DFT results

| Compound | Space group | Case | Functional | Remark | Calculated energy gap [eV] | experiment |
|---|---|---|---|---|---|---|
| Ir3PuB2 | #191 | - | HSE06 hybrid DFT | - | 0.00 | - |
| Zn8Co | #189 | - | DFT-LDA | - | 0.00 | - |
| Hg4FeHf | #216 | - | DFT (PBEsol) | - | 0.00 | - |
| Hg2Mn2MgTe5 | #44 | on the lattice of MgCd2Hg2Te5 | PBEsol+DMFT | - | 0.82 | - |
| LaHfNO2 | Pmma | at 2.5 GPa | DFT (PBEsol) | - | 1.27 | LaHfNO2 (Pnma) at ambient pressure: band gap = 3.35 eV |
| AuAg2RbS2 | #12 | C2/m order with 33% unlike pairs | r2SCANh | - | 2.68 | - |
| CdRh6Ir | #123 | on the lattice of IrRh6Zn | DFT-LDA | - | 0.00 | - |
| SeOCl2 | #11 | - | HSEsol | - | 3.96 | - |
| Ba2BiTaO6 | Amm2 | - | DFT (PBEsol) | - | 0.79 | Ba2BiTaO6 (R-3): band gap = 3.2 eV (film, 40 nm, optical absorption) |
| Pt2WS4Te2 | #12 | - | r2SCAN meta-GGA | doubtful: a missing or small moment may come from starting with too little spin, or none | 0.00 | - |
| zinc silicon phosphide | #33 | +0.75% uniaxial strain along [100] | HSE06 hybrid DFT | - | 2.30 | unstrained ZnSiP2 (chalcopyrite, I-42d): band gap = 2.07 eV (298 K, pseudodirect, possibly indirect) |
| zinc sulfide | #156 | - | DFT (PBEsol) | - | 2.12 | ZnS (sphalerite, F-43m): band gap = 3.6 eV |
| C2H2Cl4 | #14 | at 2 GPa | GW (G₀W₀@r2SCAN) | - | 8.08 | - |
| Ru2ReSb | #225 | on the lattice of MnRu2Sb | r2SCAN meta-GGA | - | 0.00 | - |
| CdZn3Hg2Mg2S8 | #6 | - | HSE06 hybrid DFT | - | 1.97 | - |
| Fe2Ca2N3 | #12 | - | PBEsol+DMFT | - | 0.00 | - |
| Zr4S4Se3Te | #156 | - | r2SCAN+rVV10 | - | 0.00 | - |
| Ta2Mg4O9 | #158 | - | SCAN | - | 4.66 | - |
| Pb5GeO8 | #2 | +2% biaxial strain in the (001) plane | DD-r2SCANH | - | 3.50 | - |
| GaAlAg2S4 | #121 | - | LAK | - | 1.95 | - |
| Cu6SbSn | #187 | - | GAM | - | 0.00 | - |
| C20H8Cl4N2 | #14 | - | HISS | - | 1.01 | - |
| niobium diarsenide | #12 | started as C2/m | B3PW91 | doubtful | 0.50 | band gap = 0 eV (a metal, no gap) |
| BAl3N3Sb | #156 | - | rev-vdW-DF2 | - | 0.00 | - |
| Ga3AlPSb3 | R3m | +1% biaxial strain in the (0001) plane | MN12-SX | - | 0.00 | - |
| IrCeCa2 | #63 | - | HSE03 | - | 0.00 | - |
| zinc metatitanate | #62 | - | r2SCAN+SOC | - | 2.65 | ZnTiO3 (R-3): band gap = 3.1 eV |
| rutile vanadium dioxide | - | +3% shear strain between [001] and [100] | r2SCAN+D3(BJ) | - | 0.00 | unstrained VO2 (monoclinic): band gap = 0.6 eV (semiconducting phase, approximate value) |
| C9H7P3 | P-1 | +1% biaxial strain in the (001) plane | r2SCAN+rVV10 | - | 1.42 | - |
| ReMoTe4 | #187 | - | rev-vdW-DF2 | - | 0.00 | - |
| Y2La2O4I3Br | #107 | on the lattice of La2Bi2O4I3Br | GW (G₀W₀@HSE06) | - | 5.64 | - |
| AlIn2N2P | Imm2 | - | DFT (PBEsol) | - | 0.00 | - |